- CsTlBr3 (space group Pm-3m): SevenNet-0 (machine-learned potential) volume 40.6 Å³ per atom
- GaAl3O6 (space group R3), -2% uniaxial strain along [0001]: MACE-MPA-0 (machine-learned potential) volume 8.9 Å³ per atom
- monoclinic LaTaO4: PBE volume 14.0 Å³ per atom; vs experiment: volume 13.58 Å³/atom (diffraction)
- La2ScAlO6 (space group C2/m), ε_biax = -1.5% in the (100) plane: MACE-MPA-0 (machine-learned potential) volume 12.1 Å³ per atom
- HfZrN2 (space group P-6m2), -0.5% uniaxial strain parallel to [1-100]: PBE volume 11.9 Å³ per atom
- Ru (space group Fm-3m): PBE volume 13.8 Å³ per atom; vs experiment: Ru (P63/mmc): volume 13.57 Å³/atom (diffraction)
- HfZr2NbO8 (space group Pmm2), ε_biax = +2.4% in the (001) plane: PET-OMat-S (machine-learned potential) volume 11.8 Å³ per atom
- CaF2-type NiSi2: PBE volume 13.4 Å³ per atom; vs experiment: volume 13.17 Å³/atom (diffraction)
- La2MnSiO6 (space group P-1): PBE (remark: not the ground state) volume 11.9 Å³ per atom
- rocksalt AgCl (space group Fm-3m): PBE volume 22.0 Å³ per atom; vs experiment: volume 21.33 Å³/atom (diffraction)
- Bi2IrMnO6 (space group P4mm): MACE-MPA-0 (machine-learned potential) (remark: doubtful: it relaxed to a cell whose proportions differ from the given one's by over 8%) volume 14.2 Å³ per atom
- CrB-type CaSi: PET-OMat-S (machine-learned potential) volume 23.8 Å³ per atom; vs experiment: volume 24.22 Å³/atom (diffraction)